Simulation summary

Q: What does r2SCAN give for zircon-type hafnium orthosilicate (remark: without LO-TO splitting)?
A: The highest Γ-point phonon frequency is 1028 cm-1.
In experiments on it, the highest zone-centre phonon is 1018 cm⁻¹ (Raman spectroscopy).

Q: What does HSE06 give for Sr4Ta2O9 (space group P321, no. 150) (remark: without LO-TO splitting)?
A: The highest Γ-point phonon frequency is 831 cm-1.

Q: What does r2SCAN give for NaAcO2 (space group I41/amd, no. 141) (remark: without LO-TO splitting)?
A: The highest Γ-point phonon frequency is 356 cm-1.

Q: What does HSE06+D3 give for BeGeF4 (space group P21/m, no. 11) (remark: without LO-TO splitting)?
A: The highest Γ-point phonon frequency is 862 cm-1.

Task: estimate the r2SCAN+rVV10 result for Sn2ClF7 (space group P4mm) (remark: without LO-TO splitting).
Answer: highest Γ-point phonon frequency 715 cm-1

Q: What does r2SCAN+D4 give for SbAsCl2F6 (space group Pmmn, no. 59) (remark: without LO-TO splitting)?
A: The highest Γ-point phonon frequency is 669 cm-1.

Q: What does r2SCAN give for AgInSn2S6 (space group C2/m, no. 12) (remark: without LO-TO splitting)?
A: The highest Γ-point phonon frequency is 312 cm-1.

Q: What does r2SCAN+rVV10 give for Ba2CuO2Cl (space group R3m, no. 160) (remark: without LO-TO splitting)?
A: The highest Γ-point phonon frequency is 659 cm-1.